Calculated properties

When SrGe2O5 (P-1) is calculated with DD-r2SCANH with spin-orbit coupling, the calculated electronic band gap is 5.81 eV.
We ran r2SCAN+rVV10 on Rb2NdScSe4 (R3m) (remark: 4f levels left out) and found that its calculated electronic band gap is 1.92 eV.
We ran r2SCAN+rVV10 on Rb2ZnGeSe4 (I-42m) and found that its calculated electronic band gap is 2.04 eV.
When cesium trichlorotitanate(III) (P-6m2) is calculated with PBE, the calculated electronic band gap is 0.37 eV.
When MnPoBr6 (P-31c) is calculated with r2SCAN+U+rVV10, the calculated electronic band gap is 2.71 eV.
We ran DD-r2SCANH with spin-orbit coupling on BaPb2F6 (Immm) and found that its calculated electronic band gap is 7.28 eV.
When Li5TaO5 (C2/m) is calculated with HSE06, the calculated electronic band gap is 5.40 eV.
We ran r2SCAN on Sr3Pd2 (P-3m1) and found that its calculated electronic band gap is 0.00 eV.
When Rb2GaB5O10·4H2O (C2221) is calculated with r2SCAN, the calculated electronic band gap is 5.72 eV.
We ran rev-vdW-DF2 on NaDyS2 (R-3m) (remark: 4f levels left out) and found that its calculated electronic band gap is 2.19 eV.
We ran HSE06 on AgCuB2Se4 (I-4) and found that its calculated electronic band gap is 2.65 eV.
We ran HSE06 on Na2CdO2 (Cc) and found that its calculated electronic band gap is 1.93 eV.
We ran HSE06 on CsTe (Immm) and found that its calculated electronic band gap is 1.84 eV.
When CsTlMo2F6 (C2) is calculated with r2SCAN+U, the calculated electronic band gap is 2.79 eV.
When KCuMnO3 (C2/c) is calculated with r2SCAN, the calculated electronic band gap is 0.89 eV.
When Fe2WSi (Fm-3m) is calculated with r2SCAN, the calculated electronic band gap is 0.00 eV.
We ran HSE06 on MgB2C2 (P-3m1) and found that its calculated electronic band gap is 3.02 eV.
We ran HSE06 on Cu2SiS3 (Cmc2_1) and found that its calculated electronic band gap is 2.39 eV. Measurements on Cu2SiS3 (Cc) find a band gap of 2.56 eV (powder).
When NaH2(BH4) (Fdd2) is calculated with HSE06, the calculated electronic band gap is 7.77 eV.
We ran r2SCAN on URh2In (I4/mmm) and found that its calculated electronic band gap is 0.00 eV.
When iron(II) pyroborate (P-1) is calculated with r2SCAN, the calculated electronic band gap is 0.82 eV. Measurements on it find a band gap of 3.6 eV (absorption edge from diffuse reflectance).
We ran DD-RSH-CAM with spin-orbit coupling on Na4CdAs2 (R-3m) and found that its calculated electronic band gap is 1.43 eV.
When Ti2VAl (Fm-3m) is calculated with r2SCAN, the calculated electronic band gap is 0.00 eV.
We ran HSEsol on CdInAlTe4 (I-4) and found that its calculated electronic band gap is 2.10 eV.